We ran rev-vdW-DF2 on elemental selenium (Cmcm) and found that its volume per atom is 29.0 Å^3/atom. Experimentally, Se (P21/c) has a volume of 28.47 Å³/atom (173 K, diffraction).

We ran PBEsol on Cr2AlB (P63/mmc) ([11-20] axis strained uniaxially by -1.6%) and found that its volume per atom is 11.0 Å^3/atom.

We ran PBEsol on Ti2TaMo3 (Cmm2) and found that its D(E) averaged from about 0.2 eV below to about 0.2 eV above E_F is 1.196 states/eV per atom, its Hill shear modulus is 62.50 GPa, its E_Hill is 169.8 GPa, its intraband plasma frequency ω_p (isotropic average) is 5.891 eV, its direction-averaged ρλ is 6.756 10⁻¹⁶ Ω m² and its ν_H is 0.358.

When ScSeF (P63/mmc) is calculated with AM05 (remark: without LO-TO splitting), the maximum zone-center phonon frequency (no LO-TO splitting) is 358 cm-1.